DFT results

Ga₄TeSe₃ in P3m1, uniaxial strain ∥ [1-100]: +1.5% / PET-OMAD-S+D3(BJ) (machine-learned potential) / cell volume per atom 24 A^3/atom
CdSrH₄ in Cmc2₁, under 2 GPa / PBE / cell volume per atom 13 A^3/atom
GeZnO₂ in P4mm / r2SCAN+rVV10 (remark: doubtful) / lattice parameter c 4.182 angstrom
rock-salt gallium mononitride in Fm-3m, biaxially strained by -4.5% in the (001) plane, cell otherwise fixed / TASK / calculated band gap 1.9 eV [experiment: unstrained GaN (2H, P63mc): band gap = 3.39 eV (300 K)]
VHf₃Si₈ in C222 / PBE / E_form -0.5 eV per atom
MgPbS2 in P4/mmm / PET-MAD-S 1.6 (machine-learned potential) / incompressibility 65 GPa
AlH3 in R-3c, -2.25% biaxial strain in the (10-10) plane / r2SCAN / calculated band gap 3.4 eV [experiment: unstrained AlH3 (R-3c): optical gap = 3.72 eV (powder, UV-vis diffuse reflectance absorption edge)]
Mo₂S₃Se, two-dimensional structure, strained +2% along both in-plane axes / HSE06 (remark: doubtful) / E_vac − E_CBM 4.6 eV
NbTaY₂O₈ in P2 / PBE / CBM effective mass 3.66 mₑ
InScN₂ in P4/mmm / GW (G₀W₀@PBE) / calculated band gap 1.2 eV
CsCl-type AgSc / WC / density of states within about 0.2 eV of the Fermi energy 0.832 states/eV per atom / average Fermi velocity 4.425 10⁵ m/s
NbZrSrBaO₆ in F-43m, (110)-plane biaxial strain: +1.6% / PBEsol / density of states within about 0.2 eV of the Fermi energy 0.209 states/eV per atom / E(ε) − E(0) 6.400 meV per atom / mean biaxial stress (tension positive) 4.668 GPa
BiKO₂ in R-3m, constrained to the RbBiO₂ lattice / PBEsol / mean nearest-neighbor separation 2.551 angstrom / mean K-site bond distance (CN = 6) 2.854 angstrom
Al₂LuYO₆ in I-42m / r2SCAN / calculated band gap 4.4 eV
TaSbBr in P3m1 / PBE+D3(BJ) / average Fermi velocity 5.032 10⁵ m/s
wurtzite gallium monoarsenide in P6₃mc, uniaxial ε_[0001] = +3.6%, ε⊥ = 0 / B3LYP / calculated band gap 1.2 eV [experiment: unstrained GaAs (phase not stated): band gap = 1.42 eV (298 K, direct, intrinsic)]
PbTiSe3 in R3m / SevenNet-l3i5 (machine-learned potential) (remark: doubtful: it includes the strain energy of another functional's geometry) / E_form -0.7 eV per atom
Sn₂TeS in P4/mmm, constrained to the Pb₂TeS lattice / PET-OMat-S (machine-learned potential) / stiffness matrix element C44 11.29 GPa / Poisson's ratio from the Hill-averaged bulk and shear moduli 0.224 / polycrystalline longitudinal elastic wave velocity vl 3.184 km/s / vt (polycrystal) 1.898 km/s / ΘD (elastic) 198.0 K
Ta₃HfO₈ in Cmmm / LAK (remark: doubtful) / density of states within about 0.4 eV of the Fermi energy 0.825 states/eV per atom
Al3As2Sb in P3m1 / PBEsol (remark: without LO-TO splitting) / highest phonon wavenumber at q = 0 (without LO–TO splitting) 373 cm^-1
cubic strontium zirconium trioxide, under 2.5 GPa / LAK (remark: doubtful) / hole conductivity effective mass (directional harmonic mean) 1.293 mₑ
Ga₇CCl₁₂ in R-3 / PET-MAD-S 1.6 (machine-learned potential) / incompressibility 34 GPa
GeC₇ in P-43m, (001)-plane biaxial strain: +1% / PBE / CBM effective mass 0.42 mₑ
ZrHfSe₁₀, two-dimensional structure, strained +0.5% along both in-plane axes / LDA / E(ε) − E(0) 0.447 meV per atom / average in-plane stress (tensile positive) 0.450 N/m
In₈IrLa₂ in P4/mmm / PET-OMat-S (machine-learned potential) / cell volume per atom 26 A^3/atom [experiment: volume = 24.79 Å³/atom (293 K, diffraction)]
InGaAl2O6 in R3, +2% uniaxial strain along [0001], other dimensions held / vdW-DF-cx / calculated lowest direct band-gap energy E_dir 3.279 eV
tetragonal perovskite barium metatitanate, uniaxial strain ∥ [100]: +1% / optB86b-vdW (remark: doubtful) / hole conductivity effective mass (directional harmonic mean) 1.229 mₑ
Sc₂LuN₃ in P-3m1 / PBEsol / E_form -2.1 eV per atom
TaNb2N3 in P-6m2 / MACE-MPA-0 (machine-learned potential) / E_form -1.1 eV per atom
Ga₂InSb₃ in I-4m2, (100)-plane biaxial strain: +1.2% / r2SCAN / lattice parameter c 19.03 angstrom / crystallographic density Dx 5.450 g cm⁻³ / mean nearest-neighbor separation 2.709 angstrom / shortest center-to-vertex distance in the Ga coordination polyhedron 2.682 angstrom / longest Ga–neighbour distance in the first coordination sphere 2.703 angstrom / relative change in the (100) interplanar spacing -0.623 %
Sn₄AgAu₃ in R3, (0001)-plane biaxial strain: +0.5% / PET-OMAD-S (machine-learned potential) / E(ε) − E(0) 0.287 meV per atom / mean biaxial stress (tension positive) 0.433 GPa
Hf₃SiO₈ in Immm, Immm ordering / PBE / cell volume per atom 12 A^3/atom